{"compound": "tetragonal Fe3SSe2", "space_group": "P4/nmm, tetragonal", "method": "LDA", "electronic DOS in a window of about ±0.4 eV centered on the Fermi energy [states/eV per atom]": 0.719}
{"compound": "monoclinic HfTaC2", "space_group": "C2/m, monoclinic", "system": "ordered variant in P4/mmm", "method": "RPBE", "electronic DOS in a window of about ±0.4 eV centered on the Fermi energy [states/eV per atom]": 0.266}
{"compound": "monoclinic TiRuPt2Si8", "space_group": "P2/m, monoclinic", "system": "4 GPa", "method": "PBEsol", "electronic DOS in a window of about ±0.4 eV centered on the Fermi energy [states/eV per atom]": 0.375}
{"compound": "trigonal iron diiodide (FeI2)", "space_group": "P-3m1, trigonal", "method": "LDA", "electronic DOS in a window of about ±0.4 eV centered on the Fermi energy [states/eV per atom]": 1.180, "highest spin moment of any atom [μ_B]": 3.384, "measured": "ordered moment 3.7 μB (for Fe)"}
{"compound": "orthorhombic niobium digermanide (NbGe2)", "space_group": "Pnma, orthorhombic", "method": "LDA", "electronic DOS in a window of about ±0.4 eV centered on the Fermi energy [states/eV per atom]": 0.554}
{"compound": "hexagonal SnSi5", "space_group": "P-6m2, hexagonal", "system": "in the GeSi5 lattice", "method": "AM05", "electronic DOS in a window of about ±0.4 eV centered on the Fermi energy [states/eV per atom]": 0.117}
{"compound": "Nb3TiO8", "space_group": "Cmmm", "system": "-4.5% uniaxial strain along [010]", "method": "PBEsol", "electronic DOS in a window of about ±0.4 eV centered on the Fermi energy [states/eV per atom]": 0.620}
{"compound": "trigonal Pb2Si6C7Ge", "space_group": "P3m1, trigonal", "system": "under biaxial strain of -1.2% in the (0001) plane", "method": "GFN1-xTB (tight binding)", "electronic DOS in a window of about ±0.4 eV centered on the Fermi energy [states/eV per atom]": 0.234, "energy difference ΔE with respect to the unstrained lattice [meV atom⁻¹]": 4.053, "average in-plane normal stress (+ tensile, − compressive) [GPa]": -4.024}
{"compound": "monoclinic GeSi8C3", "space_group": "Cm, monoclinic", "system": "uniaxial strain ∥ [001]: +2%", "method": "AM05", "electronic DOS in a window of about ±0.4 eV centered on the Fermi energy [states/eV per atom]": 0.146}
{"compound": "monoclinic PtNi3Ge2Si2", "space_group": "Pm, monoclinic", "system": "uniaxial strain ∥ [010]: -0.5%", "method": "PBE", "electronic DOS in a window of about ±0.4 eV centered on the Fermi energy [states/eV per atom]": 0.305}
{"compound": "TiOs2", "space_group": "P63/mmc", "system": "on the lattice of ZrOs2", "method": "PBEsol", "electronic DOS in a window of about ±0.4 eV centered on the Fermi energy [states/eV per atom]": 1.088}
{"compound": "Nb3W3C5", "space_group": "Cm", "system": "+1.6% biaxial strain in the (001) plane", "method": "PBE", "electronic DOS in a window of about ±0.4 eV centered on the Fermi energy [states/eV per atom]": 0.408, "energy difference ΔE with respect to the unstrained lattice [meV atom⁻¹]": 7.594, "average in-plane normal stress (+ tensile, − compressive) [GPa]": 6.933}
{"compound": "orthorhombic Mg14SnSb", "space_group": "Amm2, orthorhombic", "system": "under biaxial strain of +2.4% in the (001) plane", "method": "AM05", "electronic DOS in a window of about ±0.4 eV centered on the Fermi energy [states/eV per atom]": 0.394}
{"compound": "monoclinic Sn8SSe5Te2", "space_group": "Pm, monoclinic", "system": "in the Ge8SSe5Te2 lattice", "method": "rev-vdW-DF2", "electronic DOS in a window of about ±0.4 eV centered on the Fermi energy [states/eV per atom]": 0.100}
{"compound": "pyrite-type PtSb2", "space_group": "Pa-3", "system": "+1% biaxial strain in the (001) plane", "method": "r2SCAN", "electronic DOS in a window of about ±0.4 eV centered on the Fermi energy [states/eV per atom]": 0.151, "energy difference ΔE with respect to the unstrained lattice [meV atom⁻¹]": 3.849, "average in-plane normal stress (+ tensile, − compressive) [GPa]": 2.622}
{"compound": "monoclinic TiMo2SnS8", "space_group": "C2/m, monoclinic", "method": "GFN1-xTB (tight binding)", "remark": "doubtful: it relaxed to a cell whose proportions differ from the given one's by over 8%", "electronic DOS in a window of about ±0.4 eV centered on the Fermi energy [states/eV per atom]": 0.668}
{"compound": "monoclinic Ge6SiC5", "space_group": "Cm, monoclinic", "system": "8 GPa", "method": "vdW-DF-cx", "electronic DOS in a window of about ±0.4 eV centered on the Fermi energy [states/eV per atom]": 0.180}
{"compound": "Li8WO6", "space_group": "R-3", "method": "WC", "remark": "doubtful", "electronic DOS in a window of about ±0.4 eV centered on the Fermi energy [states/eV per atom]": 0.445}
{"compound": "rhombohedral Li3Ni3AgO8", "space_group": "R-3m, rhombohedral", "system": "under biaxial strain of +2% in the (0001) plane", "method": "PBEsol", "remark": "doubtful: the average over energy may be far from the value at the Fermi level itself, and can even change the other way", "electronic DOS in a window of about ±0.4 eV centered on the Fermi energy [states/eV per atom]": 0.515}
{"compound": "tetragonal Hf5TiN6", "space_group": "P4/mmm, tetragonal", "system": "uniaxial strain ∥ [100]: +2%", "method": "PBE", "electronic DOS in a window of about ±0.4 eV centered on the Fermi energy [states/eV per atom]": 0.339}
{"compound": "trigonal Ni5Cu3In4", "space_group": "P3m1, trigonal", "system": "uniaxial strain ∥ [0001]: -1%", "method": "LDA", "electronic DOS in a window of about ±0.4 eV centered on the Fermi energy [states/eV per atom]": 0.541}
{"compound": "orthorhombic TiV2NbO8", "space_group": "Cmmm, orthorhombic", "system": "uniaxial strain ∥ [100]: -1%", "method": "PBEsol", "electronic DOS in a window of about ±0.4 eV centered on the Fermi energy [states/eV per atom]": 0.453, "spin polarization near E_F [%]": 91.54, "highest spin moment of any atom [μ_B]": 1.318}
{"compound": "monoclinic Hf3NbS8", "space_group": "P2/m, monoclinic", "system": "ε = +3% along [010], all other strain components zero", "method": "LDA", "remark": "doubtful", "electronic DOS in a window of about ±0.4 eV centered on the Fermi energy [states/eV per atom]": 0.274}
{"compound": "monoclinic PdNiGeSi", "space_group": "Pm, monoclinic", "system": "9 GPa", "method": "r2SCAN", "electronic DOS in a window of about ±0.4 eV centered on the Fermi energy [states/eV per atom]": 0.253}
{"compound": "nickelous oxide (NiO)", "system": "two-dimensional crystal", "method": "WC", "electronic DOS in a window of about ±0.4 eV centered on the Fermi energy [states/eV per atom]": 0.851, "spin polarization near E_F [%]": -38.56, "highest spin moment of any atom [μ_B]": 0.843}
{"compound": "NbMo3N4", "space_group": "P-6m2", "system": "+0.5% biaxial strain in the (0001) plane", "method": "PBE", "remark": "doubtful: the average over energy may be far from the value at the Fermi level itself, and can even change the other way", "electronic DOS in a window of about ±0.4 eV centered on the Fermi energy [states/eV per atom]": 0.460}
{"compound": "monoclinic niobium(IV) oxide (NbO2)", "space_group": "C2/m, monoclinic", "method": "r2SCAN", "electronic DOS in a window of about ±0.4 eV centered on the Fermi energy [states/eV per atom]": 0.268}
{"compound": "monoclinic MoCrBi4", "space_group": "C2, monoclinic", "method": "revTPSS", "electronic DOS in a window of about ±0.4 eV centered on the Fermi energy [states/eV per atom]": 0.735, "highest spin moment of any atom [μ_B]": 3.239}
{"compound": "C14 Laves phase TiFe2", "space_group": "P63/mmc, hexagonal", "system": "uniaxial strain ∥ [0001]: +3.6%", "method": "PBE", "remark": "doubtful", "electronic DOS in a window of about ±0.4 eV centered on the Fermi energy [states/eV per atom]": 1.145, "spin polarization near E_F [%]": -8.25, "highest spin moment of any atom [μ_B]": 1.718, "energy difference ΔE with respect to the unstrained lattice [meV atom⁻¹]": 12.60, "uniaxial stress (tension positive) [GPa]": 8.834, "measured": "TiFe2 (P63/mmc): ordered moment 1.4 μB (for Fe, the largest, on the 6h site, at 4 K)"}
{"compound": "FeNiO2", "space_group": "P3m1", "system": "-3.6% biaxial strain in the (0001) plane", "method": "revPBE", "remark": "doubtful", "electronic DOS in a window of about ±0.4 eV centered on the Fermi energy [states/eV per atom]": 0.699, "spin polarization near E_F [%]": -67.68, "highest spin moment of any atom [μ_B]": 3.626}
{"compound": "tetragonal TaWO4", "space_group": "P-421m, tetragonal", "system": "uniaxial strain ∥ [100]: -1.5%", "method": "PBEsol", "electronic DOS in a window of about ±0.4 eV centered on the Fermi energy [states/eV per atom]": 0.379, "energy difference ΔE with respect to the unstrained lattice [meV atom⁻¹]": 1.334, "uniaxial stress (tension positive) [GPa]": -2.356}
{"compound": "trigonal Ti3Nb3C2N4", "space_group": "P3m1, trigonal", "method": "revPBE", "remark": "doubtful", "electronic DOS in a window of about ±0.4 eV centered on the Fermi energy [states/eV per atom]": 0.360}